NScTi (P3m1) | PET-OMAD-S (machine-learned potential) (remark: without LO-TO splitting) | ω_max(Γ): 559 cm-1
Bi2O2Se (I4/mmm), +3% (100) biaxial strain, out-of-plane dimension fixed | PBEsol (remark: without LO-TO splitting) | ω_max(Γ): 404 cm-1
Nb6Mn4CoPd (I4/mmm) | PBEsol (remark: without LO-TO splitting) | ω_max(Γ): 287 cm-1
ordered Ga0.75Al0.25As0.25Sb0.75 (P3m1), under uniaxial strain of -2% in the [11-20] direction | PET-OMAD-S (machine-learned potential) (remark: without LO-TO splitting) | ω_max(Γ): 325 cm-1
S2Te2WZr (P3m1), same cell size and shape as TiWS2Te2 | rVV10 (remark: without LO-TO splitting) | ω_max(Γ): 372 cm-1
AsB4PSb2 (Pmm2), pressurized to 2 GPa | r2SCAN (remark: without LO-TO splitting) | ω_max(Γ): 717 cm-1
Ru3Rh2Ag (P3m1) | PBEsol (remark: without LO-TO splitting) | ω_max(Γ): 242 cm-1
La2Mn2O3Te2 (Immm) | PET-OMat-S (machine-learned potential) (remark: without LO-TO splitting) | ω_max(Γ): 416 cm-1
BeCd2Te6Zn3 (P3m1) | PET-OMat-S (machine-learned potential) (remark: without LO-TO splitting) | ω_max(Γ): 456 cm-1
BaPb3Se4 (Cmmm), same cell size and shape as SrPb3Se4 | PBEsol (remark: without LO-TO splitting) | ω_max(Γ): 159 cm-1
CrB4 (Immm), +0.8% biaxial strain in the (001) plane | PBEsol (remark: without LO-TO splitting) | ω_max(Γ): 955 cm-1
Ba2LaO6Ru (P-1), pressurized to 16 GPa | PET-OMat-S (machine-learned potential) (remark: not the ground state; without LO-TO splitting) | ω_max(Γ): 798 cm-1
Cu8Ir (I4/mmm), under uniaxial strain of -0.75% in the [110] direction | r2SCAN (remark: without LO-TO splitting) | ω_max(Γ): 244 cm-1
SrSi2-type BaSi2, +2.4% (001) biaxial strain, out-of-plane dimension fixed | SOGGA (remark: without LO-TO splitting) | ω_max(Γ): 355 cm-1; vs experiment: BaSi2 (orthorhombic, Pnma): highest zone-centre phonon 486 cm⁻¹ (film, Raman microscopy)
In2SSe2 (Imm2) | PBEsol (remark: doubtful: two programs disagree under PBEsol; without LO-TO splitting) | ω_max(Γ): 331 cm-1
AsPd2SiSr (I4mm) | rev-vdW-DF2 (remark: without LO-TO splitting) | ω_max(Γ): 302 cm-1